LAK run on rutile-type RuO2 finished: DOS within ~0.2 eV of E_F = 0.491 states/eV per atom
r2SCAN run on L21 MnPd2In, under biaxial strain of +2% in the (001) plane finished: DOS within ~0.2 eV of E_F = 0.431 states/eV per atom, average electron speed at the Fermi level = 8.080 10⁵ m/s, spin polarisation in the vicinity of the Fermi level = -19.28 %, highest spin magnetic moment among all atomic sites = 4.317 Bohr magnetons, orbital moment of the most magnetic element = 0.006 Bohr magnetons, E_strained − E_unstrained = 2.610 meV/atom [experiment: unstrained MnPd2In (Fm-3m): ordered moment = 4.3 μB (powder, for Mn, neutron diffraction)]
PBEsol+SOC run on Nb5Au3 (P4/mmm) finished: DOS within ~0.2 eV of E_F = 0.725 states/eV per atom
SCAN run on HfZrCN (P4mm, no. 99) finished: DOS within ~0.2 eV of E_F = 0.194 states/eV per atom
rev-vdW-DF2 run on HgTcF6 (C2/m, no. 12), applied [001]–[010] shear of +1.12% (remark: doubtful: the average over energy may be far from the value at the Fermi level itself, and can even change the other way) finished: DOS within ~0.2 eV of E_F = 1.460 states/eV per atom
PBEsol+SOC run on PtPd3Ge2 (P-6m2, no. 187), fixed PtNi3Ge2 cell finished: DOS within ~0.2 eV of E_F = 0.374 states/eV per atom
PBEsol run on delta-TiH2 (Fm-3m, no. 225) finished: DOS within ~0.2 eV of E_F = 0.564 states/eV per atom, average electron speed at the Fermi level = 1.948 10⁵ m/s
BLYP run on Cu3Tl2SeS (R3m, no. 160) finished: DOS within ~0.2 eV of E_F = 0.242 states/eV per atom
MS-PBEl run on CaIr2Pb7 (I4/mmm, no. 139) finished: DOS within ~0.2 eV of E_F = 0.524 states/eV per atom
r2SCAN run on ordered Ba0.75Sr0.25Mg (P4/mmm, no. 123), +3% [001] uniaxial strain finished: DOS within ~0.2 eV of E_F = 0.846 states/eV per atom, uniaxial stress σ (positive in tension) = 0.162 GPa
BEEF-vdW run on Ta2Mo4C3 (C2/m, no. 12), under biaxial strain of -2.4% in the (001) plane finished: DOS within ~0.2 eV of E_F = 0.421 states/eV per atom
HSEsol+SOC run on 2H-TaS2, +2.4% [1-100] uniaxial strain finished: DOS within ~0.2 eV of E_F = 0.514 states/eV per atom
r2SCAN run on Ba3BiAs4 (Immm, no. 71), +1.5% [001] uniaxial strain (remark: doubtful) finished: DOS within ~0.2 eV of E_F = 0.308 states/eV per atom
TPSS run on MoPd4 (I4/m, no. 87), under biaxial strain of +3% in the (001) plane finished: DOS within ~0.2 eV of E_F = 0.802 states/eV per atom
optB88-vdW run on WTiS2Se2 (P-6m2, no. 187), under biaxial strain of +1.2% in the (0001) plane (remark: doubtful: the average over energy may be far from the value at the Fermi level itself, and can even change the other way) finished: DOS within ~0.2 eV of E_F = 0.461 states/eV per atom
PBEsol run on Pt5InGe (P4/mmm, no. 123), under biaxial strain of +1.5% in the (001) plane finished: DOS within ~0.2 eV of E_F = 0.548 states/eV per atom, E_strained − E_unstrained = 6.034 meV/atom, average in-plane stress (tensile positive) = 3.838 GPa
r2SCAN run on ZrPt5Cu2 (I4/mmm, no. 139) finished: DOS within ~0.2 eV of E_F = 0.440 states/eV per atom, Voigt–Reuss–Hill shear modulus = 81.99 GPa, E_Hill = 219.2 GPa, stiffness matrix element C11 = 325.3 GPa, stiffness matrix element C12 = 156.4 GPa, stiffness matrix element C13 = 198.0 GPa
LAK run on Cu4Ga3Sn3 (P3m1, no. 156) (remark: doubtful) finished: DOS within ~0.2 eV of E_F = 0.250 states/eV per atom
HSE06 run on MoP2 (Cmc21, no. 36), under biaxial strain of +1.6% in the (001) plane finished: DOS within ~0.2 eV of E_F = 0.129 states/eV per atom, E_strained − E_unstrained = 9.564 meV/atom, average in-plane stress (tensile positive) = 6.451 GPa
rSCAN run on Cu2Al3 (I4/mmm, no. 139) finished: DOS within ~0.2 eV of E_F = 0.320 states/eV per atom
r2SCAN run on PdSi (Pm-3m), at 3 GPa (remark: doubtful: two programs disagree under PBEsol) finished: DOS within ~0.2 eV of E_F = 0.299 states/eV per atom, average electron speed at the Fermi level = 10.21 10⁵ m/s, ΔH relative to Pnma = 322.0 meV/atom
PBEsol+SOC run on NpCuPO (P4/nmm, no. 129), +2.4% [001] uniaxial strain finished: DOS within ~0.2 eV of E_F = 1.262 states/eV per atom, highest spin magnetic moment among all atomic sites = 2.796 Bohr magnetons, maximum magnitude of the site-projected orbital moment = 2.344 Bohr magnetons
r2SCAN+rVV10 run on NiGeTe2 (P4/nmm, no. 129) finished: DOS within ~0.2 eV of E_F = 0.582 states/eV per atom
r2SCAN run on Ru3AgCu4 (Cm, no. 8), fixed Co3AgCu4 cell finished: DOS within ~0.2 eV of E_F = 0.853 states/eV per atom
HLE17 run on NbMo6 (R-3m) finished: DOS within ~0.2 eV of E_F = 0.617 states/eV per atom
BLYP run on Pd4Cd3Al (I4/mmm) finished: DOS within ~0.2 eV of E_F = 0.383 states/eV per atom
r2SCAN run on Ba2Ca2LiZn (Amm2, no. 38) finished: DOS within ~0.2 eV of E_F = 0.933 states/eV per atom
PBEsol run on Zr2PdNi3Al2 (P3m1, no. 156) (remark: doubtful: the average over energy may be far from the value at the Fermi level itself, and can even change the other way) finished: DOS within ~0.2 eV of E_F = 0.672 states/eV per atom
WC run on ordered Ge0.8Si0.2C (Cm, no. 8), +1.5% [010] uniaxial strain, lateral dimensions fixed (remark: doubtful) finished: DOS within ~0.2 eV of E_F = 0.099 states/eV per atom
PBEsol run on PdAl (P213, no. 198) finished: DOS within ~0.2 eV of E_F = 0.266 states/eV per atom, Voigt–Reuss–Hill shear modulus = 71.64 GPa, E_Hill = 187.9 GPa, stiffness matrix element C11 = 269.5 GPa, stiffness matrix element C12 = 115.0 GPa, stiffness matrix element C44 = 68.13 GPa
r2SCAN-L run on V2Cu (P-3m1) finished: DOS within ~0.2 eV of E_F = 1.249 states/eV per atom
PBEsol run on Ni5FeCo4 (P4/mmm), on the lattice of Mn5FeCo4 finished: DOS within ~0.2 eV of E_F = 1.773 states/eV per atom, spin polarisation in the vicinity of the Fermi level = -78.51 %, stiffness matrix element C11 = 111.9 GPa, stiffness matrix element C12 = 224.0 GPa, stiffness matrix element C13 = 226.5 GPa, stiffness matrix element C33 = 107.6 GPa